Computed values

At the PBEsol level, ScAl2CrN [No. 123] shows a volume of 13.6 Å^3/atom.

At the BEEF-vdW level, ZrCu4Te4 [No. 121] shows a volume of 26.1 Å^3/atom.

According to AM05, CdSe [No. 225] ((110)-plane biaxial strain: +2.4%) has a volume of 23.1 Å^3/atom. In experiments on unstrained CdSe (P63mc), the volume is 28.05 Å³/atom (diffraction).

According to MACE-MPA-0 (machine-learned potential), LaKGe2O6 [No. 44] has a volume of 11.4 Å^3/atom.

According to LDA, Rh2BaO6 [No. 162] has a volume of 14.0 Å^3/atom.

According to PBEsol, ZnAuZr2 [No. 123] has a volume of 18.4 Å^3/atom.

According to r2SCAN+D3(BJ), AlGaSb2S6 [No. 160] has a volume of 21.3 Å^3/atom.

At the r2SCAN+rVV10 level, ordered Mg0.5Cd0.5Se [No. 115] shows a volume of 27.2 Å^3/atom.

According to PBEsol, MoWV2Ta2 [No. 99] has a volume of 15.3 Å^3/atom.

At the r2SCAN level, HgSe [No. 154] shows a volume of 27.8 Å^3/atom. When HgSe (F-43m) is measured, the volume is 28.07 Å³/atom (diffraction).

According to MACE-MPA-0+D3(BJ) (machine-learned potential), C6N6O3 [No. 176] (under 2 GPa pressure) (remark: doubtful: it relaxed to a cell whose proportions differ from the given one's by over 8%) has a volume of 12.2 Å^3/atom.

According to MS-PBEl, PtNb2 [No. 140] ((001)-plane biaxial strain: +1.6%) has a volume of 17.9 Å^3/atom.

According to PET-MAD-S 1.6 (machine-learned potential), InYAgNaI6 [No. 146] has a volume of 39.4 Å^3/atom.

According to r2SCAN, RhPdSrGe2 [No. 119] has a volume of 19.4 Å^3/atom.

At the mBEEF level, KRb5O2Te [No. 123] shows a volume of 39.5 Å^3/atom.

According to PBEsol, CsK4CuO2Se [P4/mmm] (+1.5% uniaxial strain along [001]) has a volume of 28.6 Å^3/atom.